With r²SCAN, we obtain for Ca2Pd6Sn (space group P-3m1) an average volume per atom of 19.0 Å³/atom.
With r²SCAN, we obtain for Y5Ni3 (space group P63/mcm) an average volume per atom of 22.6 Å³/atom.
With r²SCAN, we obtain for BaAg3Cd2 (space group P6/mmm) an average volume per atom of 24.1 Å³/atom.
With r2SCAN+rVV10, we obtain for Cs2BiBr5 (space group Pnma) an average volume per atom of 37.0 Å³/atom.
Calculations on Ho2NBr3 (space group C2/m) with r2SCAN+rVV10 yield an average volume per atom of 24.9 Å³/atom.
Calculations on C13H22O2 (space group P21) with r2SCAN+rVV10 yield an average volume per atom of 7.6 Å³/atom.
With r2SCAN+rVV10, we obtain for LiSc2PaSe6 (space group R3) an average volume per atom of 25.1 Å³/atom.
Calculations on MgTiRh2 (space group Fm-3m) with r²SCAN yield an average volume per atom of 14.5 Å³/atom.
With r²SCAN, we obtain for RhPt3B2 (space group C2/m) an average volume per atom of 12.8 Å³/atom.
With r²SCAN, we obtain for Pd8SnAs2 (space group P-1) an average volume per atom of 15.8 Å³/atom.
With r²SCAN, we obtain for MgNi3Si2 (space group P63/mmc) an average volume per atom of 12.2 Å³/atom.
Calculations on Ca6VO8 (space group I4/mmm) with r2SCAN+U yield an average volume per atom of 13.8 Å³/atom.
Calculations on BiCuS (space group Pnma) with r²SCAN yield an average volume per atom of 23.9 Å³/atom.
Calculations on YFeW2O8 (space group P-1) with r2SCAN+U yield an average volume per atom of 12.0 Å³/atom.
Calculations on Tl2GaF8 (space group C2/m) with r²SCAN yield an average volume per atom of 13.4 Å³/atom.
In experiments on KNdS2 (R-3m), the volume is 27.39 Å³/atom (301 K, diffraction). Calculations on KNdS2 (space group R-3m) with r2SCAN+rVV10 yield an average volume per atom of 27.4 Å³/atom.